DFT results

When defect chalcopyrite CdGa2Te4 (No. 82) is calculated with hybrid DFT (HSE06), the calculated band gap is 1.95 eV.
When Ag2TiO3 (No. 15) is calculated with evGW0, the calculated band gap is 2.90 eV.
We ran hybrid DFT (HSE06) on Li2ZnSnS4 (Pc) and found that its calculated band gap is 3.38 eV. As measured, Li2ZnSnS4 (Pc) has a band gap of 2.87 eV (powder, diffuse reflectance).
When Sm2PbO (No. 129) is calculated with DFT (r2SCAN) (remark: 4f levels left out), the calculated band gap is 0.00 eV.
When BiThTe (P4/nmm) is calculated with HSE06 with spin-orbit coupling, the calculated band gap is 0.00 eV.
We ran DD-r²SCANH with spin-orbit coupling on Sr-åkermanite (Sr2MgSi2O7) (No. 113) and found that its calculated band gap is 8.48 eV. In experiments on it, the optical gap is 7.29 eV (powder, 10 K, host exciton peak in synchrotron VUV excitation spectrum).
We ran hybrid DFT (HSE06) on LaTl2Bi2 (No. 63) and found that its calculated band gap is 0.00 eV.
When ordered Ba2SiTe2.5Se1.5 (No. 1) is calculated with r²SCAN+rVV10, the calculated band gap is 1.77 eV.
We ran G0W0 with spin-orbit coupling on Sr2O(CN2) (No. 166) and found that its calculated band gap is 5.87 eV.
When Ba4HfTi3O12 (I4mm) is calculated with hybrid DFT (HSE06), the calculated band gap is 3.64 eV.
We ran hybrid DFT (HSE06) on MnGaSi (No. 107) and found that its calculated band gap is 1.89 eV.
We ran G0W0 with spin-orbit coupling on AuSiP (No. 160) and found that its calculated band gap is 1.40 eV.
We ran hybrid DFT (HSE06) on PbY4Ti3O14 (No. 166) and found that its calculated band gap is 4.13 eV.
We ran DFT (r2SCAN) on SmNiGa4 (No. 63) (remark: 4f levels left out) and found that its calculated band gap is 0.00 eV.
We ran r²SCAN+rVV10 on HfGeTe3 (No. 62) and found that its calculated band gap is 0.29 eV.
We ran DFT (r2SCAN) on NiGe2 (No. 225) and found that its calculated band gap is 0.00 eV.
We ran hybrid DFT (HSE06) on Cd2OS (No. 122) and found that its calculated band gap is 1.32 eV.
When MoTeSe (No. 164) is calculated with hybrid DFT (HSE06), the calculated band gap is 0.96 eV.
When CaPb7Ti12O32 (Cm) is calculated with HSE06+D3, the calculated band gap is 2.88 eV.
When PbIn2O5 (No. 62) is calculated with hybrid DFT (HSE06), the calculated band gap is 1.57 eV.
We ran DD-r²SCANH with spin-orbit coupling on MgGeAs2 (I-42d) and found that its calculated band gap is 1.60 eV.
We ran hybrid DFT (HSE06) on MgZn2As2 (No. 164) and found that its calculated band gap is 0.69 eV.
When ordered Ga0.5Al0.5N (No. 33) is calculated with hybrid DFT (HSE06), the calculated band gap is 4.40 eV.
We ran r²SCAN+D4 on Bi2Ge3Se6 (R3m) and found that its calculated band gap is 0.00 eV.